Simulation summary

With r2SCAN+rVV10, we obtain for the (10-17) facet of Sr2CuO2Br [R-3m] a surface energy per unit area of 0.68 J/m^2. With HSE06+D3, we obtain for MgBe2N2 [P-3m1] a calculated energy gap of 5.53 eV. With HSE (32% exact exchange), we obtain for carbon in +1%-strained Al48N48 an energy referenced to the fully relaxed bulk binaries of -2 meV per cation. Calculations on Cu: the Cu(111) surface with 1 Cl, 2 O and 1 H added, structure b113ee with r2SCAN yield an energy relative to the starting structure of -0.97 eV. Calculations on the (102) facet of Zr11Te8 [P2/m] with r2SCAN+rVV10 yield a surface energy per unit area of 1.09 J/m^2. Calculations on ⅔ CH3 + ⅓ SiH3 on Si(111) at −3% strain with our DFT code (LDA) (remark: counted from the hydrogen-terminated face) yield a Δ(surface stress) of -0.441 N/m. With our DFT code (PBE-D3), we obtain for Hf-MER (silica framework with 0 Ge) an energy released on binding CH3CN of 101 kJ mol⁻¹, a D_calc of 1.98 g cm⁻³ and a largest free sphere diameter of 2.5 Å. With r2SCAN+rVV10, we obtain for ScAg4 [I4/m] a calculated energy gap of 0.00 eV. With r2SCAN+rVV10, we obtain for Na2PbF6 [Immm] an electron band mass of 0.82 m0. With r2SCAN, we obtain for Ti3Ge3Sb2S [P21/m] an atomic volume of 17.9 Å3/atom. With the study of a defect (r2SCAN, against HSE06's band edges), we obtain for interstitial H in La2ZrSe5 [Pnma] a formation energy of the defect with the Fermi level at mid-gap, under growth conditions that favour it of 1.78 eV and a defect formation energy of interstitial hydrogen in the +1 charge state for E_F at the top of the valence band of 1.09 eV. Calculations on a dimerized surface made up of HO–Si(O)–NH–Si–H units with Quantum ESPRESSO (PBE, equivalent core) yield an O 1s CLS of 0.46 eV, a Si 2p XPS shift of the left-hand atom of 2.01 eV and a Si 2p CLS (right atom) of 0.96 eV. With r2SCAN+rVV10, we obtain for TiRhAs [Pnma] an atomic volume of 14.8 Å3/atom. Experimentally, TiRhAs (Pnma) has a volume of 14.88 Å³/atom (diffraction). Calculations on Zr4Nb3C3N5 [Cm] with r2SCAN yield a formation energy of -1.33 eV/atom. Calculations on UCu4Al8 [I4/mmm] with r2SCAN yield a net spin moment of 0.00 μB/atom. Calculations on the (001) facet of TlNdTe4 [P4/nbm] (against: water) with HSE06, as a correction to r2SCAN+rVV10 (remark: 4f levels left out) yield an ionisation energy calculated with HSE06 of 3.71 eV and an electron affinity (EA) from the HSE06 hybrid functional of 3.13 eV. With r2SCAN, we obtain for Co2Ni4Ge3 [P63/mcm] a D_calc of 9.09 g cm⁻³, an E_hull (compound itself excluded from the hull) of 36 meV per atom, a cohesive energy per atom of 4.58 eV/atom and a density of states at the Fermi level of 0.32 per eV per atom. Calculations on niobium-doped MoS2 containing 50 mol% WS2, with a dopant concentration of 10^20.7 cm⁻³, after growth in 10^−3.5 bar of hydrogen at 925 °C and anion share 0.88 followed by annealing at 425 °C with VASP (PBEsol with hybrid band edges) (remark: hydrogen from H2 or its compound with the anion, whichever gives it the lower chemical potential) yield a log10 of the hole concentration in cm⁻³ of 20.70, a log10 concentration at the solubility limit (at./cm³) of 20.45 and a dopant chemical potential relative to saturation of 0.197 eV. With PBE, we obtain for La2Ni3 [P-3m1] an atomic volume of 23.2 Å3/atom. Experiment gives La2Ni3 (Cmce) a volume of 19.68 Å³/atom (diffraction). With r2SCAN, we obtain for CePtGa2 [Cmcm] a formation energy of -0.94 eV/atom. Calculations on Hf2Re [I4/mmm] with PBE yield a net spin moment of 0.00 μB/atom. Calculations on GaP:Mg ([Mg] = 1×10¹⁴ cm⁻³, ε = +0.6%) with VASP (r2SCAN) yield an impurity binding energy of 44.4 meV and a r.m.s. radius of 2.50 nm. With r2SCAN, we obtain for Al6C3N2 [R-3m] an atomic volume of 10.8 Å3/atom. Experiment gives it a volume of 11.08 Å³/atom (diffraction). With PBE, we obtain for BaRu2Si2 [I4/mmm] a D_calc of 6.32 g cm⁻³, an E_hull (compound itself excluded from the hull) of 29 meV per atom, a cohesive energy per atom of 5.51 eV/atom and a density of states at the Fermi level of 0.36 per eV per atom.